Calculated properties

BN (P6̄m2, #187), ε_biax = +1.6% in the (0001) plane, all other strains zero by rev-vdW-DF2 -> calculated min. direct gap 4.277 eV; vs expt.: BN (hexagonal (h-BN), P63/mmc): smallest direct gap 6.4 eV (film, 300 K, photocurrent spectroscopy)
BeZnS₂ (P3m1, #156) by HSE06@PBE -> calculated min. direct gap 4.485 eV
InAl3P2As2 (Pm) by GW (G0W0 from PBE) -> calculated min. direct gap 1.722 eV
BaCaTi₂O₆ (I4̄2m, #121) by HSE03 -> calculated min. direct gap 3.279 eV
LiBiO₃ (R3̄c, #167), cell parameters taken from LiNbO₃ by RPBE -> calculated min. direct gap 1.156 eV; vs expt.: unstrained LiBiO3 (Pccn): optical gap 1.63 eV (diffuse reflectance)
WSSe (Cm, #8), +3% [010] uniaxial strain by HSE06@PBE -> calculated min. direct gap 1.958 eV; vs expt.: WSSe (alloy, P63/mmc): optical gap 1.77 eV (1 layer, micro-photoluminescence peak)
Se (P3₁21, #152) by DFT-PBE -> calculated min. direct gap 0.519 eV; vs expt.: smallest direct gap 1.95 eV (at an unstated temperature)
AlN, -0.8% (101̄0) biaxial strain by r2SCAN+D3(BJ) -> calculated min. direct gap 5.026 eV; vs expt.: unstrained AlN (adamantine, P63mc): band gap 6.2 eV (300 K)
rock salt CsF (Fm3̄m, #225) by PBE0@PBE -> calculated min. direct gap 8.476 eV
Cu₂InAlO₄ (P2/m, #10) by LDA+U -> calculated min. direct gap 1.482 eV
BP (P6̄m2, #187), -1% (0001) biaxial strain by DFT (LDA) -> calculated min. direct gap 0.637 eV; vs expt.: BP (F-43m): smallest direct gap 4.25 eV (film, photo- and electroreflectance)
ThTi₂O₆ (C2/c, #15) by hybrid DFT (HSE06) -> calculated min. direct gap 5.061 eV
cubic perovskite PbTiO₃, initialized in Pm-3m symmetry by BLYP+U -> calculated min. direct gap 2.259 eV
ordered Sc₀.₅In₀.₅N (R3̄m, #166) by DFT-PBE -> calculated min. direct gap 2.294 eV
orthorhombic BaCl2 (Pnma) by HSE06@PBE -> calculated min. direct gap 6.465 eV
K5LiS6 (Amm2) by HSE06@PBE -> calculated min. direct gap 2.804 eV
YInGa₂O₆ (P3̄m1, #164), +1.5% (0001) biaxial strain by DFT (LDA) -> calculated min. direct gap 2.125 eV
β-quartz SiO₂, ε_biax = +3% in the (0001) plane, all other strains zero by DFT (r2SCAN) -> calculated min. direct gap 6.105 eV; vs expt.: unstrained SiO2 (P42/mnm): optical gap 8.75 eV (single crystal, 290 K, optical absorption threshold)
ZrSi₃O₈ (Fmm2, #42), +3% (100) biaxial strain by HSE06@PBE -> calculated min. direct gap 6.167 eV
ordered Si₀.₅Ge₀.₅ (P6̄m2, #187), -1% [112̄0] uniaxial strain by hybrid DFT (HSE06) -> calculated min. direct gap 1.148 eV
SnO, ultrathin sheet, +1% uniaxial strain along the shortest lattice vector by WC -> calculated min. direct gap 3.222 eV
ordered Zr₀.₅Ti₀.₅O₂ (Cm, #8), +1.6% [010] uniaxial strain by GLLB-SC -> calculated min. direct gap 5.529 eV; vs expt.: unstrained Zr0.5Ti0.5O2 (alloy, Pbcn): band gap 3.65 eV (diffuse reflectance at room temperature)
LiAsSe₂ (C2/m, #12), input structure in space group P1̄ by hybrid DFT (HSE06) -> calculated min. direct gap 0.286 eV; vs expt.: LiAsSe2 (Cc): optical gap 1.06 eV (at an unstated temperature)
wurtzite CuCl, -1% (0001) biaxial strain by PBE+rVV10L -> calculated min. direct gap 0.492 eV; vs expt.: unstrained CuCl (F-43m): band gap 3.39 eV (2 K)